Simulation summary

Q: What does PET-OMat-S (machine-learned potential) give for GaAlSb2 (space group F-43m)?
A: The formation energy is -0.14 eV per atom.

Task: estimate the TPSS result for HfSnS4 (space group #7) (remark: doubtful: it includes the strain energy of another functional's geometry).
Answer: formation energy -0.89 eV per atom

Q: What does r2SCAN give for B2 CuTi (remark: doubtful: it includes the strain energy of another functional's geometry)?
A: The formation energy is -0.08 eV per atom.
Experimentally, CuTi (P4/nmm) has a formation enthalpy of -22.25 kJ/mol (calorimetry).

Task: estimate the r2SCAN result for TaNb3As2P2 (space group Cm).
Answer: formation energy -0.91 eV per atom

Q: What does PBE give for PtNiGa2 (space group #123)?
A: The formation energy is -0.39 eV per atom.

Q: What does LAK give for potassium peroxide (KO) (space group #189)?
A: The formation energy is -1.26 eV per atom.
When KO (Cmce) is measured, the formation enthalpy is -1.285 eV/atom (298 K).

Q: What does LDA give for KBiZr2Se6 (space group #123) (remark: doubtful: it includes the strain energy of another functional's geometry)?
A: The formation energy is -0.80 eV per atom.

Q: What does SevenNet-0 (machine-learned potential) give for Sr3Zr2O7 (space group #139)?
A: The formation energy is -3.15 eV per atom.

Q: What does PET-OMat-S (machine-learned potential) give for TaVC2 (space group #123)?
A: The formation energy is -0.52 eV per atom.

Q: What does r2SCAN give for antiperovskite La3InN (space group Pm-3m) (remark: doubtful: it includes the strain energy of another functional's geometry)?
A: The formation energy is -1.06 eV per atom.

Task: estimate the optB88-vdW result for CoV2 (space group #225).
Answer: formation energy 0.30 eV per atom

Task: estimate the PBEsol+SOC result for ordered Hf0.5Ti0.5Se2 (space group #11) (P21/m order with 50% unlike pairs) (remark: doubtful: it includes the strain energy of another functional's geometry).
Answer: formation energy -1.10 eV per atom